DFT results

According to GGA-PBE, Sc2FeIr5B2 (space group P4/mbm) has a largest spin moment on one atom of 3.130 μB. At the revPBE level, V3B4 (space group Immm) (+2% biaxial strain in the (010) plane) shows a density of states within about 0.2 eV of the Fermi level of 0.421 states/eV per atom. According to SevenNet-l3i5 (machine-learned potential), L12 Fe3Ni (space group Pm-3m) has a volume of 11.6 Å³ per atom. At the HSE06@PBE level, GaAl5PAs5 (space group Cm) shows a calculated band gap of 2.05 eV. According to r²SCAN, WTi2SiO8 (space group Pm) has a density of states within about 0.4 eV of the Fermi level of 0.327 states/eV per atom. According to HSE06@PBE, MgCdSe2 (space group P3m1) (in the unit cell of MgZnSe2) has a calculated band gap of 2.67 eV. At the GGA-PBE level, LaCrNi2Tl6 (space group Pmmn) shows a largest spin moment on one atom of 3.540 μB. According to SevenNet-0 (machine-learned potential), rutile vanadium(IV) oxide (space group P42/mnm) has a volume of 10.4 Å³ per atom. As measured, it has a volume of 9.77 Å³/atom (diffraction). At the GGA-PBE level, Sn2STe (space group P4/mmm) (P = 2 GPa) shows a lattice constant a of 4.288 Å, a lattice constant c of 6.100 Å, a density of 5.879 g/cm³, a mean distance to the nearest neighbour of 3.032 Å, a shortest distance from S to its first shell of neighbours of 3.032 Å and a longest distance from S to its first shell of neighbours of 3.050 Å. At the LDA level, Sn3GeS4 (space group Cm) shows a calculated band gap of 0.22 eV. Experiment gives Ge0.25Sn0.75S (Pnma) a band gap of 1.27 eV (nanostructure, diffuse reflectance). At the SCAN level, Ti3Co3GeSi2 (space group P-62m) (+2% uniaxial strain along [1-100]) shows a density of states within about 0.2 eV of the Fermi level of 0.542 states/eV per atom, a spin polarisation near the Fermi level of 8.81 % and a largest spin moment on one atom of 0.553 μB. According to GGA-PBEsol, Sn4As3 (space group R-3m) (uniaxial [1-100] strain of +3.6%, laterally clamped) (remark: doubtful) has a density of states within about 0.2 eV of the Fermi level of 0.382 states/eV per atom. At the GGA-PBEsol level, beta-SbO2 (space group C2/c) (+1.5% uniaxial strain along [100]) shows a longest distance from Sb to its first shell of neighbours of 2.219 Å and a mean transverse strain of -0.294 %. According to HSE, zirconium titanate (space group I-4m2) has a calculated band gap of 3.69 eV. Experiment gives ZrTiO4 (alloy, Pbcn) a band gap of 3.65 eV (diffuse reflectance at room temperature). At the SevenNet-l3i5 (machine-learned potential) level, Ba2SrZr3O9 (space group Amm2) (remark: without LO-TO splitting) shows a highest zone-center phonon frequency of 758 cm⁻¹. At the MACE-MPA-0 (machine-learned potential) level, antiperovskite La3InN (space group Pm-3m) (-3% (001) biaxial strain) (remark: without LO-TO splitting) shows a highest zone-center phonon frequency of 229 cm⁻¹. At the rigid-ion Morse (force field) level, magnesium metagermanate (space group R32) shows a shear modulus (Hill average) of 96.56 GPa, a Young's modulus (Hill average) of 249.0 GPa, an elastic constant C11 of 326.6 GPa, an elastic constant C12 of 139.2 GPa, an elastic constant C13 of 110.8 GPa and an elastic constant C33 of 401.5 GPa. At the r²SCAN level, MnO2 (space group P42nm) (+1% uniaxial strain along [110], other dimensions held) shows a hole mass (harmonic mean over directions) of 1.754 m_e, a largest spin moment on one atom of 2.397 μB, an energy relative to the unstrained cell of 1.478 meV/atom and a uniaxial stress, positive in tension of 5.100 GPa. As measured, unstrained MnO2 (rutile, P42/mnm) has an ordered moment of 2.34 μB (for Mn, neutron scattering). At the GGA-PBE level, MoCr3O8 (space group Cmmm) (P = 6 GPa) shows a net magnetic moment of 0.67 μB per atom. According to revTPSS, Cd6S3Te2Se (space group P31m) has a calculated band gap of 0.47 eV. At the rev-vdW-DF2 level, GeGa2Te4 (space group R-3m) (+3% uniaxial strain along [0001]) shows a mean transverse strain of -0.512 %. At the r²SCAN level, Pt2Pd3Ge2Si3 (space group P3m1) (P = 10 GPa) shows a change in volume of -6.761 %. According to PET-OMat-S (machine-learned potential), TaNbP2 (space group P1) has a bulk modulus of 198 GPa. At the rev-vdW-DF2 level, MoW3Te8 (space group Imm2) (remark: doubtful) shows a mean electron effective mass of 0.45 electron masses. At the GGA-PBE level, IrCu7 (space group P4/mmm) (remark: doubtful: it includes the strain energy of another functional's geometry) shows a formation energy of 0.08 eV per atom. At the GGA-PBEsol level, B2 YZn shows a melting point of 1316 K, a Poisson's ratio (Hill average) of 0.277, a longitudinal speed of sound in a polycrystal of 4.360 km/s, a transverse speed of sound in a polycrystal of 2.420 km/s and an elastic Debye temperature of 287.3 K. Experiment gives it a melting point of 1378 K (differential thermal analysis) and a Debye temperature of 307 K (from the elastic constants, on a single crystal). At the r²SCAN level, Ag3VO4 (space group C2/c) (-1.5% biaxial strain in the (001) plane) shows a calculated smallest direct gap of 1.469 eV. At the GGA-PBE level, TiPt7Si5Ge3 (space group Pm) shows a density of states within about 0.4 eV of the Fermi level of 0.398 states/eV per atom. According to GGA-PBEsol, BaSrCdAs2 (space group P3m1) has a lowest optical phonon at the zone centre (negative if imaginary) of 53.38 cm⁻¹. At the PBE+U level, GdFe4C4 (space group P42/n) shows a volume of 9.8 Å³ per atom. According to GFN1-xTB (tight binding), Ga5AlAs6 (space group Cm) (uniaxial strain ∥ [001]: -0.8%) has a volume of 23.6 Å³ per atom. According to LDA, SnSi2 (space group I-4m2) (remark: doubtful: it includes the strain energy of another functional's geometry) has a formation energy of 0.16 eV per atom.